First-principles data

Crystal & Space group & Case & Functional & Remark & Volume [Å³ per atom] & experiment \\
\hline
Pd$_{3}$Cu$_{2}$In & P$\bar{6}$m2, hexagonal & - & DFT (PBEsol) & - & 14.8 & - \\
yttrium indium oxide & Pnma, orthorhombic & at 1.5 GPa & DFT (r2SCAN) & - & 12.8 & YInO3 (P63cm) at ambient pressure: volume 13.86 Å³/atom (diffraction) \\
IrNiSn$_{4}$ & P4/mmm, tetragonal & - & r2SCAN+rVV10 & - & 20.5 & - \\
A15 Cr3Pt & Pm-3n & at 6 GPa & DFT (r2SCAN) & - & 12.2 & Cr3Pt (Pm-3n) at ambient pressure: volume 13.08 Å³/atom (diffraction) \\
LiSb3O4Cl2 & Amm2 & +2% biaxial strain in the (100) plane & DFT (r2SCAN) & - & 17.1 & - \\
W$_{2}$NbSi$_{6}$ & Fmmm, orthorhombic & - & PET-OMAD-S (machine-learned potential) & - & 13.7 & - \\
ZrW$_{3}$B$_{4}$ & Pmm2, orthorhombic & - & PET-OMAD-S (machine-learned potential) & - & 10.9 & - \\
GaAlN$_{2}$ & R3m, rhombohedral & +2% biaxial strain in the (10-10) plane & DFT (r2SCAN) & - & 11.2 & - \\
indium monosulfide & Pnnm, orthorhombic & - & DFT (LDA) & doubtful: it relaxed to a cell whose proportions differ from the given one's by over 8% & 22.2 & volume 23.29 Å³/atom (diffraction) \\
tin(II) bromide & C2/m, monoclinic & -1.5% uniaxial strain along [100] & DFT (LDA) & - & 29.1 & - \\
HfTiCN & Pmn2$_{1}$, orthorhombic & - & DFT (r2SCAN) & - & 11.5 & - \\
ScAgGa & Cmcm, orthorhombic & - & PET-OMat-S (machine-learned potential) & - & 18.8 & - \\
Fr$_{2}$TlInI$_{3}$Br & Pm, monoclinic & - & DFT (PBEsol) & - & 46.9 & - \\
GaAlAs$_{2}$ & Pmm2, orthorhombic & - & r2SCAN-L & - & 22.9 & - \\
IrRuGe & P-62m & - & DFT (PBEsol) & - & 14.4 & - \\
Mo$_{5}$Al & P2/m, monoclinic & - & DFT (r2SCAN) & - & 15.4 & - \\
NiTe2 & Pnnm & - & r2SCAN+rVV10 & - & 22.4 & NiTe2 (P-3m1): volume 22.94 Å³/atom (diffraction) \\
LiCuAl$_{2}$Se$_{4}$ & I$\bar{4}$, tetragonal & - & hybrid DFT (HSE06) & - & 22.4 & - \\
Ge$_{3}$Se$_{4}$O$_{2}$ & P1, triclinic & - & PET-OMAD-S (machine-learned potential) & - & 22.6 & - \\
Mg$_{3}$ScS$_{4}$ & Cmmm, orthorhombic & - & hybrid DFT (HSE06) & - & 17.6 & - \\
InAl3P2Sb2 & Cm & - & PET-MAD-S 1.6 (machine-learned potential) & - & 26.0 & - \\
Fr$_{2}$RbBiH$_{2}$F$_{4}$ & I4/mmm, tetragonal & - & DFT (PBEsol) & - & 23.4 & - \\
Al$_{3}$B$_{2}$As$_{5}$ & Imm2, orthorhombic & -3% biaxial strain in the (100) plane & DFT (r2SCAN) & - & 18.1 & - \\
In$_{5}$As$_{4}$Sb & I$\bar{4}$, tetragonal & - & DFT (LDA) & - & 28.8 & - \\
SrCa3Rh6Zn2 & R3m & - & DFT (r2SCAN) & - & 18.0 & - \\
tetragonal LaVO4 & I41/amd & +3% uniaxial strain along [001] & PET-OMAD-S+D3(BJ) (machine-learned potential) & - & 15.2 & unstrained LaVO4 (P21/c): volume 13.91 Å³/atom (diffraction) \\
CoNiGaHg & Pmmm, orthorhombic & - & MACE-MPA-0 (machine-learned potential) & doubtful: it relaxed to a cell whose proportions differ from the given one's by over 8% & 14.2 & - \\
Ti$_{3}$HfCN$_{3}$ & P4/mmm, tetragonal & - & DFT (r2SCAN) & - & 10.3 & - \\
KNa2Au3Sb2 & R-3m & - & revPBE0 & - & 27.9 & - \\
MgHgS2 & I41/amd & - & BEEF-vdW & - & 20.6 & - \\
Ba$_{2}$PbF$_{6}$ & Immm, orthorhombic & +0.8% biaxial strain in the (010) plane & r2SCAN+SOC & - & 19.1 & - \\
Sb$_{2}$O$_{2}$Te & I4/mmm, tetragonal & - & r2SCAN+D3(BJ)-ATM & - & 18.4 & - \\